Q: What does DFT-PBEsol give for a CdNaAs(110) slab in #216 (18.4 Å thick)?
A: The E_vac − E_VBM is 3.60 eV.

Task: estimate the TASK result for an IrCaB(100) slab in #12 (10.4 Å thick).
Answer: electronic DOS in a window of about ±0.2 eV centered on the Fermi energy 0.265 states/eV per atom

Q: What does r²SCAN50 give for CoSr3C3P3 in #176?
A: The mean atomic volume is 22.6 Å3/atom.

Task: estimate the DFT-PBEsol result for Cu2Ag5 in #12 (remark: doubtful: the k-mesh, or the interpolation on it, may be too coarse).
Answer: unit-cell edge length a 4.851 Å and lattice parameter b 2.813 Å

Task: estimate the DFT-HSE06 result for a Cu2Ag7(100) slab in #12 (8.6 Å thick) (remark: doubtful: it includes the strain energy of another functional's geometry).
Answer: surface energy 1.04 J/m^2

Q: What does WC give for Ta at the Mo position (Ta_Mo) in MoYN3 in #15 (1 of 8 replaced)?
A: The total spin moment m_s of the cell is 0.968 μB and the highest spin moment of any atom is 0.540 μB.

Q: What does HSEsol give for P at the As position (P_As) (site 1 of 2) in Sc4As3Te in #194 (1 of 18 replaced)?
A: The electronic DOS in a window of about ±0.4 eV centered on the Fermi energy is 0.227 states/eV per atom.

Task: estimate the TPSS result for FeNb2TaZr2 in #12 (remark: doubtful: it includes the strain energy of another functional's geometry).
Answer: E_form -0.05 eV per atom

Q: What does PBEsol+DMFT give for AlMn2Ti in #225?
A: The highest long-lived on-site d-electron moment in the paramagnetic (PM) phase is 1.607 μB, the largest equal-time local magnetic moment of any d shell is 2.469 μB and the quasiparticle mass renormalisation is 3.197.

Q: What does DFT (LDA) give for FeMnNi2 in #123?
A: The electronic DOS in a window of about ±0.4 eV centered on the Fermi energy is 1.428 states/eV per atom, the spin polarisation of the electronic states near the Fermi level is 21.55 %, the highest spin moment of any atom is 1.798 μB, the E_MAE (easy axis > 0) is 0.002 meV per atom, the MAE per unit volume (positive for easy-axis anisotropy) is 0.035 MJ/m³ and the m_L (most magnetic element) is 0.022 μB.

Task: estimate the DFT-HSE06 result for a neutral Al monovacancy (V_Al) in AlBNP in #26 (64-atom host supercell, chemical potentials taken from the elemental phases) (remark: doubtful: it includes the strain energy of another functional's geometry).
Answer: E_form 4.97 eV

Q: What does DFT-PBEsol give for Al4NiGdGe2 in #166 (remark: doubtful)?
A: The spin polarisation of the electronic states near the Fermi level is -9.24 %.

Task: estimate the DFT-HSE06 result for Zr5GeSb3 in P63/mcm.
Answer: electronic DOS in a window of about ±0.4 eV centered on the Fermi energy 0.384 states/eV per atom

Task: estimate the DFT-PBEsol result for a K2NiF4-type Ca2SiO4(100) slab in #139 (8.9 Å thick).
Answer: surface energy 1.28 J/m^2

Task: estimate the DFT-r2SCAN result for a neutral Sn vacancy in TiNbSn4 in I4/mcm (24-atom cell).
Answer: mean radial displacement of the defect's first coordination shell (positive outward) -0.002 Å and maximum host-atom displacement Δr_max 0.735 Å

Task: estimate the DFT-r2SCAN result for the (110) surface of UCo in I213 (13.2 Å film).
Answer: work function 3.36 eV

Q: What does DFT-r2SCAN give for Ti2Cs2Te3Se in #1 (remark: doubtful)?
A: The m_h* (harmonic average over directions) is 4.273 m_0.

Q: What does SG4 give for Ge at the Si position (Ge_Si) (site 1 of 3) in GaSr4Si3 in #25 (1 of 12 replaced) (remark: doubtful: it includes the strain energy of another functional's geometry)?
A: The energy of substitution is -0.28 eV.

Q: What does DFT-r2SCAN give for fcc Co?
A: The electronic DOS in a window of about ±0.4 eV centered on the Fermi energy is 0.742 states/eV per atom, the spin polarisation of the electronic states near the Fermi level is -66.08 % and the highest spin moment of any atom is 1.874 μB.
Experimentally, Co (cubic close-packed (fcc), nanocrystalline, Fm-3m) has an ordered moment of 1.8 μB (film, 21.6 nm, for Co, 300 K, SQUID magnetometry).

Task: estimate the DFT-PBEsol result for Ca3STe2 in #194 (remark: without LO-TO splitting).
Answer: highest optical phonon frequency at Γ 278 cm⁻¹

Task: estimate the DFT (LDA) result for AuAgV4S8 in #8 (remark: doubtful: it includes the strain energy of another functional's geometry).
Answer: E_form -0.91 eV per atom

Q: What does DFT-HSE06 give for the neutral P self-interstitial (P_i) in In2BPAs2 in #44 (30-atom supercell)?
A: The electronic DOS in a window of about ±0.4 eV centered on the Fermi energy is 0.091 states/eV per atom.

Task: estimate the r²SCAN+D3(BJ) result for the (10-10) surface of TaW6 in R-3 (6.8 Å film).
Answer: electronic DOS in a window of about ±0.2 eV centered on the Fermi energy 0.812 states/eV per atom

Q: What does r²SCAN+SOC give for the (001) surface of Au3Cu in Pmmn (9.8 Å film) (remark: doubtful: it includes the strain energy of another functional's geometry)?
A: The surface energy is 0.99 J/m^2.

Task: estimate the TASK result for the neutral H interstitial (H_i) in TaTi2B6 in #162 (27-atom supercell).
Answer: electronic DOS in a window of about ±0.4 eV centered on the Fermi energy 0.208 states/eV per atom

Task: estimate the DFT-HSE06 result for Hg at the Al position (Hg_Al) (site 1 of 2) in Al2Ga3BAs6 in #156 (1 of 6 replaced) (remark: doubtful: it includes the strain energy of another functional's geometry).
Answer: energy of substitution 2.38 eV

Q: What does DFT-HSE06 give for an Al4Pt2Co(0001) slab in #166 (13.5 Å thick)?
A: The work function is 4.40 eV.

Task: estimate the DFT-HSE06 result for SrCa3Zr4O12 in P-42m.
Answer: mean atomic volume 13.3 Å3/atom

Task: estimate the DFT-HSE06 result for the neutral Fe self-interstitial (Fe_i) in V2FeAg2RbO8 in #147 (42-atom supercell) (remark: not the ground state).
Answer: calculated electronic gap between occupied and empty levels 0.465 eV, total spin moment m_s of the cell 17 μB and highest spin moment of any atom 4.176 μB

Q: What does DFT-PBEsol give for Y2OS2 in #14?
A: The calculated bandgap is 2.41 eV.

Task: estimate the DFT-HSE06 result for Ru3Nb in #194 (remark: doubtful: it includes the strain energy of another functional's geometry).
Answer: E_form -0.19 eV per atom

Task: estimate the DFT-HSE06 result for Co substituting for Al in WAlO4 in C2/m (1 in 8) (remark: doubtful: the cells may differ in a second way, such as a distortion that only some of them made, so their differences needn't come from the stated change).
Answer: calculated width of the largest electronic gap close to E_F 2.032 eV and calculated electronic gap between occupied and empty levels 2.032 eV